First-principles data

crystal  space group  experiment  functional  compression modulus [GPa]
Mo4S3Te5  Pm  -  PET-OMAD-S+D3(BJ) (machine-learned potential)  67
tetragonal Al$_2$Co  I4/mmm, No. 139  -  r2SCAN  160
rhombohedral Hg$_2$SSe  R$\bar{3}$m, No. 166  -  PET-MAD-S 1.6 (machine-learned potential)  65
tetragonal GaN$_2$Sc  P4/mmm, No. 123  -  PET-OMat-S (machine-learned potential)  191
SnSi2C3  P3m1  -  PW91  168
rhombohedral AlGa$_2$LuO$_6$  R3, No. 146  -  PBE  174
NaCl-type CsH  -  bulk modulus 8 GPa (powder, high-pressure X-ray diffraction)  PBE  9
trigonal Fe$_3$Pd  P$\bar{3}$m1, No. 164  -  PET-OMat-S (machine-learned potential)  141
full-Heusler AlFe$_2$Nb  -  -  MACE-MPA-0 (machine-learned potential)  231
trigonal Mn$_2$NiO$_3$  P$\bar{3}$m1, No. 164  -  PET-OMat-S (machine-learned potential)  155
monoclinic HfO$_8$SiTi$_2$  P2/m, No. 10  -  SevenNet-l3i5 (machine-learned potential)  224
rhombohedral KS$_2$Y  R$\bar{3}$m, No. 166  -  PBE  43
body-centered cubic Na  -  bulk modulus 6.8 GPa (experimental value quoted from Kittel's table)  r2SCAN  8
cubic SrSnO3  Pm-3m  -  rigid-ion Morse (force field)  155
rhombohedral S$_4$Se$_3$Zn$_7$  R3m, No. 160  -  MACE-MPA-0 (machine-learned potential)  63
tetragonal BaHf$_3$O$_9$Sr$_2$  P4/mmm, No. 123  -  SevenNet-0 (machine-learned potential)  166